Computed values

| formula | space group | case | method | remark | result | measured |
|---|---|---|---|---|---|---|
| Nb3B2 | P4/mbm, #127 | (1 0 1) slab, film thickness 8.7 Å | BEEF-vdW | - | electronic density of states near the Fermi level (within about 0.2 eV) 0.592 states/eV per atom | - |
| ZrSnPtS6 | P3m1 | - | HSE06+D3(BJ) | - | calculated largest gap near EF 1.025 eV; calculated HOMO-LUMO energy gap ΔEHL 1.025 eV | - |
| PtMo2C | P-3m1, #164 | (10-10) slab, film thickness 7.5 Å | PET-OMAD-S (machine-learned potential) | - | surface energy σ 2.18 J m-2 | - |
| Hf3S4Se2 | - | two-dimensional (2D) nanosheet | r2SCAN | - | ionization energy 6.35 eV | - |
| SrGeF | - | (11-20) film, about 8 Å thick (on the ordered crystal's own axes), with Pb for the outermost Ge | r2SCAN | - | ionization energy 3.50 eV | - |
| InBa2Te4 | P21/m, #11 | (0 0 1) slab, film thickness 9.3 Å | SCAN+rVV10 | - | calculated band-gap energy 0.00 eV | - |
| ordered GaSe0.5S0.5 | - | two-dimensional (2D) nanosheet | PBEsol+D3 | - | calculated largest gap near EF 2.100 eV; calculated HOMO-LUMO energy gap ΔEHL 2.100 eV | - |
| Zn2IrGe | P63/mmc, #194 | (0001) slab, film thickness 4.1 Å | v2-sregTM | - | electronic density of states near the Fermi level (within about 0.2 eV) 0.208 states/eV per atom | - |
| ordered Zr0.5Ti0.5AsTe | Imm2, #44 | (1 0 0) slab, film thickness 5.4 Å | PBEsol | - | mean distance to the closest neighbouring atom 2.657 angstrom; distance between the top and bottom atomic planes of the slab 4.620 angstrom; shortest interatomic distance 2.444 angstrom | - |
| SnSb2Te4 | R-3m, #166 | - | PBE0+SOC | - | calculated largest gap near EF 0.643 eV; calculated HOMO-LUMO energy gap ΔEHL 0.643 eV | - |
| Zn3NiZr2 | P63/mmc, #194 | (10-10) slab, film thickness 13.2 Å | PET-OMat-S (machine-learned potential) | - | surface energy σ 1.35 J m-2 | - |
| ordered Mg0.4Zn0.6S0.4Te0.6 | R3m, #160 | - | r2SCAN | - | mean atomic volume 26.4 Å³/atom | - |
| MoRh4Pt4 | I4/mmm | (100) surface, 8.2 Å film | PBEsol | - | E_vac − EF 5.27 eV | - |
| Rh4CaP3 | P4/mmm, #123 | Pt-on-Rh substitution (Pt_{Rh}), 1/16 substitution | TM | doubtful: it includes the strain energy of another functional's geometry | energy of substitution 0.68 eV | - |
| BiO2 | Pnna, #52 | Sn-on-Bi substitution (Sn_{Bi}) (site 1 of 2), 1/16 substitution | HSE06 | - | calculated largest gap near EF 1.665 eV; calculated HOMO-LUMO energy gap ΔEHL 0.000 eV | undoped BiO2 (C2/c): optical gap 2.0 eV (at an unstated temperature) |
| NbMo2TiTe4Se4 | Pm, #6 | - | r²SCAN+rVV10 | - | average distance from Se to its 3 nearest neighbors 2.549 angstrom; average distance from Te to its 3 nearest neighbors 2.771 angstrom | - |
| LaBaAsSe | R3m, #160 | - | r2SCAN | - | calculated band-gap energy 1.06 eV | - |
| AgCuY2Se4 | Pm, #6 | - | WC | - | reciprocal of the direction-averaged inverse hole effective mass 0.374 m0 | - |
| AlZnAg2Te4 | C2, #5 | - | LDA | - | electronic density of states near the Fermi level (within about 0.4 eV) 0.521 states/eV per atom | - |
| D019 InNi3 | - | Mg-on-Ni substitution (Mg_{Ni}), 1/18 substitution | PBEsol | doubtful: the average over energy may be far from the value at the Fermi level itself, and can even change the other way | electronic density of states near the Fermi level (within about 0.4 eV) 1.165 states/eV per atom | - |
| RhRb3H6 | Fm-3m, #225 | (1 1 0) slab, film thickness 9.1 Å | HSE06 | - | surface energy σ 0.36 J m-2 | - |
| Nb3V2C2N3 | P3m1 | neutral C vacancy (next to 3 Nb and 3 V), 40-atom cell | HSE06 | - | electronic density of states near the Fermi level (within about 0.4 eV) 0.346 states/eV per atom | - |
| ordered Ba0.0625Sr0.9375 | P4/mmm, #123 | neutral Ba self-interstitial (Ba_{i}), 32-atom supercell, Sr-rich conditions | PBEsol | - | formation energy 1.75 eV | - |
| AgYTeSe | P2/m, #10 | - | PBEsol | doubtful: the gap is so narrow that the bands may be inverted | electron band mass 0.23 m0 | - |
| MoWSnSe3S3 | Cm, #8 | - | r²SCAN+D3(BJ) | - | mean atomic volume 21.2 Å³/atom | - |
| In3Cu2Co2Sb3 | P3m1 | (11-20) surface, 8.3 Å film | BEEF-vdW | - | calculated band-gap energy 0.00 eV | - |
| Ga2Al3N3As2 | C2, #5 | - | r2SCAN | - | enthalpy of formation -0.67 eV per atom | - |
| Pt2RuSc3 | P-3m1, #164 | - | r2SCAN | - | unit cell dimension a 4.591 angstrom; c 5.632 angstrom; mass density 10.11 g/cc; mean distance to the closest neighbouring atom 2.776 angstrom; shortest interatomic distance 2.759 angstrom | - |
| Ga2Se2Te | Cc, #9 | neutral Te-on-Ga antisite defect (Te_{Ga}) (next to 3 Se and 1 Te), 40-atom supercell, elemental reference states | PBEsol | - | formation energy 2.37 eV | - |
| spinel FeLu2S4 | - | - | HSE06 | - | electronic density of states near the Fermi level (within about 0.4 eV) 0.000 states/eV per atom; maximum local spin moment 3.623 μ_B | - |
| Co11Pb4Si | Pm-3m | - | PBEsol | - | net magnetization 0.79 μ_B/atom | - |
| Cu5AgP | P4/mmm, #123 | - | r2SCAN | - | unit cell dimension a 3.857 angstrom; c 6.205 angstrom | - |